## wurtzite GaN (P63mc), +1% biaxial strain in the (10-10) plane
PET-OMat-S (machine-learned potential) results
V/N: 12 Å3/atom
experiment: unstrained GaN (P63mc): volume = 11.52 Å³/atom (diffraction)

## monoclinic BeMn₄Se₂Te₃ (Cm)
PBEsol results
remark: not the ground state
V/N: 26 Å3/atom

## monoclinic SnBr₂ (C2/m)
LDA results
computed energy gap: 1.6 eV
experiment: SnBr2 (Pnma): band gap = 3.4 eV (powder, 300 K, diffuse reflectance)

## monoclinic MoTeS₄ (P2/m)
LDA results
near-Fermi-level density of states (DOS, window half-width ≈ 0.4 eV): 0.693 states/eV per atom
highest spin moment of any atom: 0.000 μB

## rhombohedral MgCdPd₃Si (R3m), uniaxial strain ε = -0.8% along [11̄00]
r²SCAN results
V/N: 16 Å3/atom

## hexagonal Nb₄Al₃ (P6/mmm)
PBEsol results
bulk modulus K: 165 GPa

## Ga3C (R-3m)
r²SCAN results
V/N: 14 Å3/atom

## NaInW2O8 (P-3m1)
HSE06 results
computed energy gap: 6.2 eV

## monoclinic ordered In₀.₅Ga₀.₅S₀.₂₅Se₀.₇₅ (Pm)
LDA results
electron band mass: 0.10 m0

## rhombohedral In₂BAl₂N₅ (R3m)
r²SCAN results
remark: doubtful
average high-frequency dielectric constant: 5.777
zero-frequency electronic refractive index (directional average): 2.404

## rhombohedral Mg₃N₂ (R3̄c)
PET-OMat-S (machine-learned potential) results
Tr(κ_L)/3 at 300 K: 11.54 W/m·K
lattice contribution to the thermal conductivity normal to the c axis at 300 K: 11.13 W/m·K
lattice thermal conductivity parallel to c (300 K): 12.37 W/m·K
lattice thermal conductivity (κ_xx + κ_yy + κ_zz)/3 at 300 K with one isotope per element: 11.93 W/m·K

## trigonal GeSn₂ (P3m1), uniaxial strain ε = +1.5% along [0001]
MS-PBEl results
near-Fermi-level density of states (DOS, window half-width ≈ 0.4 eV): 0.141 states/eV per atom